DFT results

SevenNet-l3i5+D3(BJ) (machine-learned potential) predicts that GeSbS3 (R-3) (remark: without LO-TO splitting) has a highest zone-center phonon of 371 cm-1.

GGA-PBEsol gives MgHgBeS₃ (Imm2) (-3% biaxial strain parallel to (001)) (remark: without LO-TO splitting) a highest zone-center phonon of 555 cm-1.

PET-MAD-S 1.6 (machine-learned potential) predicts that TaSi₂CGe₂ (Imm2) (remark: without LO-TO splitting) has a highest zone-center phonon of 763 cm-1.

Experiment gives unstrained CuInO2 (3-layer polytype, R-3m) a highest zone-centre phonon of 678 cm⁻¹ (powder, Raman). GGA-PBEsol predicts that delafossite copper indium oxide (uniaxial strain ∥ [0001]: +1%) (remark: without LO-TO splitting) has a highest zone-center phonon of 650 cm-1.

GGA-PBEsol gives TaMoW₂ (Fm3̄m) (remark: without LO-TO splitting) a highest zone-center phonon of 224 cm-1.

GGA-PBEsol gives Sn₂SeTe (Pmmn) (remark: without LO-TO splitting) a highest zone-center phonon of 124 cm-1.

rVV10 predicts that GeSSe (P-3m1) (on the lattice of HfSSe) (remark: without LO-TO splitting) has a highest zone-center phonon of 307 cm-1.

EAM (force field) predicts that Fe₂Pt₃Co (C2/m) (remark: without LO-TO splitting) has a highest zone-center phonon of 238 cm-1.

PET-OMAD-S (machine-learned potential) predicts that SrTaP2O8 (C2/m) (+2% biaxial strain in the (001) plane, other dimensions held) (remark: without LO-TO splitting) has a highest zone-center phonon of 1154 cm-1.

GGA-PBEsol predicts that In3SbTe2 (Immm) (at 2 GPa) (remark: without LO-TO splitting) has a highest zone-center phonon of 140 cm-1.

GGA-PBEsol predicts that BaMgOPo (P6₃mc) (+3% (0001) biaxial strain, out-of-plane dimension fixed) (remark: without LO-TO splitting) has a highest zone-center phonon of 605 cm-1.

r²SCAN predicts that TaAg₂Cu₃ (P4mm) (under an applied pressure of 8 GPa) (remark: without LO-TO splitting) has a highest zone-center phonon of 245 cm-1.

GGA-PBEsol gives Ga₂Al₂N₃As (Cm) (remark: without LO-TO splitting) a highest zone-center phonon of 651 cm-1.

r2SCAN+D3(BJ) predicts that MgPb2I6 (C2/m) (+3% uniaxial strain along [010]) (remark: without LO-TO splitting) has a highest zone-center phonon of 219 cm-1.

MACE-MPA-0 (machine-learned potential) gives NaBiHf₂O₆ (Imm2) (uniaxial strain ∥ [001]: -2%) (remark: without LO-TO splitting) a highest zone-center phonon of 762 cm-1.

As measured, unstrained PbTe (Fm-3m) has a highest zone-centre phonon of 31.7 cm⁻¹ (a transverse optical mode, at 300 K). HSE06 gives PbTe (P63/mmc) (-1.6% uniaxial strain along [11-20]) (remark: without LO-TO splitting) a highest zone-center phonon of 109 cm-1.

When unstrained TaS2 (2H, P63/mmc) is measured, the highest zone-centre phonon is 404 cm⁻¹ (single crystal, 300 K, Raman spectroscopy). rVV10 gives 1T-tantalum disulfide (uniaxial strain ∥ [112̄0]: +1.2%) (remark: without LO-TO splitting) a highest zone-center phonon of 358 cm-1.

GGA-PBEsol predicts that KMgCuS2 (P2/c) (at 3 GPa) (remark: without LO-TO splitting) has a highest zone-center phonon of 431 cm-1.

r²SCAN predicts that Ca₄Fe (Pm3̄m) (remark: without LO-TO splitting) has a highest zone-center phonon of 222 cm-1.

GGA-PBEsol gives Ti2Pt (I4/mmm) (remark: without LO-TO splitting) a highest zone-center phonon of 329 cm-1.

r²SCAN gives V₂MoO₈ (Cmm2) (remark: without LO-TO splitting) a highest zone-center phonon of 1007 cm-1.

HSE06 gives strontium orthostannate (Cmce) (under an applied pressure of 10 GPa) (remark: without LO-TO splitting) a highest zone-center phonon of 860 cm-1.

HSE06 predicts that YSc2AlN4 (Pmmm) (remark: without LO-TO splitting) has a highest zone-center phonon of 668 cm-1.

HSE12s gives Ca₃AuN (Pm3̄m) (uniaxial strain ∥ [001]: +2.4%) (remark: without LO-TO splitting) a highest zone-center phonon of 344 cm-1.

r²SCAN predicts that HfZrTi₂Ni₄Ge₄ (Pm) (under +1.12% shear between [010] and [001]) (remark: without LO-TO splitting) has a highest zone-center phonon of 293 cm-1.

PET-OMAD-S (machine-learned potential) gives NbWMo₂ (P4/mmm) (remark: without LO-TO splitting) a highest zone-center phonon of 267 cm-1.

MACE-MPA-0+D3(BJ) (machine-learned potential) predicts that HgZn₃Te₄ (R3m) (remark: without LO-TO splitting) has a highest zone-center phonon of 187 cm-1.

r²SCAN gives In₄AlPAs₄ (R3m) (-3% strain along [112̄0], no Poisson relaxation) (remark: without LO-TO splitting) a highest zone-center phonon of 371 cm-1.

vdW-DF-cx predicts that SrPb₂O₂Cl₂ (C2/m) (remark: without LO-TO splitting) has a highest zone-center phonon of 414 cm-1.

As measured, CuAlS2 (I-42d) has a highest zone-centre phonon of 446 cm⁻¹ (single crystal, 300 K, Raman scattering). GGA-PBEsol gives CuAlS2 (P63/mmc) (remark: without LO-TO splitting) a highest zone-center phonon of 499 cm-1.

GGA-PBEsol gives CrPt₂Ni₂ (C2/m) (remark: not the ground state; without LO-TO splitting) a highest zone-center phonon of 248 cm-1.

GGA-PBEsol predicts that Sr₂PtCu (R3m) (with the lattice vectors of Sr₂NiCu) (remark: without LO-TO splitting) has a highest zone-center phonon of 254 cm-1.